[HSE06+D3] C10H10Cl2HgN6O2 [P-1], at 1.5 GPa: calculated E_g^dir = 3.476 eV
[r2SCAN+D3(BJ)] RbPaF6 (rubidium protactinium fluoride) [Cmme], at 2.5 GPa: calculated bandgap energy = 4.6 eV
[r2SCAN meta-GGA] Sc3SiS2 [Immm]: average volume per atom = 19 Å³ per atom
[PET-MAD-S 1.6 (machine-learned potential)] LaRuIrAsP [C222]: Voigt–Reuss–Hill shear modulus = 39.19 GPa, VRH-averaged elastic modulus E = 105.3 GPa, largest normal-mode wavenumber at the simulation cell's Brillouin-zone center = 396.0 cm-1, configurational energy (C2221 ordering taken as zero) = 1.270 meV atom⁻¹, VRH Poisson's ratio = 0.344, polycrystalline longitudinal sound velocity = 4.164 km s⁻¹
[HSE06 hybrid DFT] GaAsS4 [I-4]: softest optical mode frequency at q = 0 (negative if unstable) = 88.33 cm-1
[r2SCAN meta-GGA] Zr6NO [R-3] (remark: without LO-TO splitting): highest optical phonon frequency at Γ = 497 cm-1
[mBEEF] NiHf [R-3m]: formation energy from the elements = -0.2 eV atom⁻¹ [experiment: NiHf (Cmcm): formation enthalpy -96.6 kJ/mol (298 K, direct synthesis calorimetry)]
[MACE-MPA-0 (machine-learned potential)] NiAlSn [F-43m]: average volume per atom = 18 Å³ per atom